According to PBEsol, Mg2Ga2O5 (space group R3m) (remark: without LO-TO splitting) has a top zone-centre optical mode of 673 1/cm.
At the MACE-MPA-0 (machine-learned potential) level, hexagonal TaRh3 (space group P63/mmc) shows a wavenumber of the lowest-lying optical phonon at the Brillouin zone centre (negative if imaginary) of 90.26 1/cm.
At the rVV10 level, SbSe (space group P-3m1) (remark: without LO-TO splitting) shows a top zone-centre optical mode of 185 1/cm.
According to r2SCAN+D3(BJ)-ATM, VAgGa2 (space group P4/mmm) has a theoretical energy band gap of 0.00 eV.
As measured, RbCu2VS4 (Ama2) has a volume of 22.71 Å³/atom (293 K, diffraction). At the r2SCAN level, RbCu2VS4 (space group Ama2) shows a cell volume per atom of 22.9 Å3/atom.
At the PBEsol level, SnSi5C6 (space group P3m1) shows a wavenumber of the lowest-lying optical phonon at the Brillouin zone centre (negative if imaginary) of 93.19 1/cm, an orientationally averaged electronic relative permittivity ε_r,∞ of 7.628, a lattice thermal conductivity (κ_xx + κ_yy + κ_zz)/3 at 300 K of 146.2 W/mK, a phonon thermal conductivity κ_ph in the plane normal to c at 300 K of 192.0 W/mK, a lattice thermal conductivity (κ_xx + κ_yy + κ_zz)/3 at 300 K with one isotope per element of 180.8 W/mK and a direction-averaged n(0) of 2.762.
According to PBEsol, orthorhombic La3AsS2 (space group Immm) has an elastic-constant Debye temperature T_D of 305.9 K.
At the PBEsol level, fluorite-type AuIn2 (+0.8% uniaxial strain along [111]) (remark: without LO-TO splitting) shows a top zone-centre optical mode of 120 1/cm.